Computed values

According to rVV10, GaInNSb [P3m1] (at 0.5 GPa) has a lattice parameter a of 3.303 Å, a lattice parameter c of 26.53 Å, a volumetric mass density of 6.364 g cm⁻³, a mean distance to the closest neighbouring atom of 2.446 Å, a minimum distance from Sb to its nearest neighbors of 2.744 Å and a distance from Sb to its farthest first-shell neighbor of 3.767 Å.
According to DFT-PBE, NiCu₇ [C2/m] has an electronic DOS in a window of about ±0.2 eV centered on the Fermi energy of 0.385 states/eV per atom.
When Cs2PdC2 (P-3m1) is measured, the volume is 29.02 Å³/atom (diffraction). At the DFT-PBEsol level, Cs₂PdC₂ [P-3m1] shows a volume per atom of 28.3 Å³ per atom.
According to DFT-PBE, brownmillerite Sr₂In₂O₅ [Ima2] (-3% uniaxial strain along [001], other dimensions held) has a calculated E_g of 0.94 eV.
At the GFN1-xTB (tight binding) level, ZrTi3O8 [Cmmm] shows a volume per atom of 9.8 Å³ per atom.
When InTe (Fm-3m) is measured, the volume is 29.22 Å³/atom (diffraction). At the PET-OMat-S (machine-learned potential) level, indium monotelluride [P6₃/mmc] shows a volume per atom of 31.5 Å³ per atom.
According to DFT-r2SCAN, Li₂TiWO₆ [P4/mmm] has a volume per atom of 11.3 Å³ per atom.
At the GW (G0W0 from PBE) level, Tl₂Ga₂SSe₃ [P3m1] (at 1.5 GPa) (remark: doubtful: the gap is so narrow that the bands may be crossed or inverted) shows a calculated E_g of 0.13 eV.
Experiment gives unstrained MnTe (P63/mmc) a band gap of 1.27 eV. At the vdW-DF2 level, manganese(II) telluride [Cmc2₁] (-0.75% uniaxial strain along [010]) shows a calculated E_g of 1.40 eV.
According to DFT-r2SCAN, NiAs2V2O8 [P21/c] has a largest on-site spin moment of 2.600 Bohr magnetons.
At the MACE-MPA-0 (machine-learned potential) level, WC-type chromium monocarbide (-2% biaxial strain in the (0001) plane) shows a min. optical phonon freq. at Γ (imag. as negative) of 426.4 1/cm.
At the DFT-r2SCAN level, YLuRu₆C₄ [P6/mmm] (+2.25% biaxial strain in the (0001) plane) shows a calculated E_g of 0.00 eV.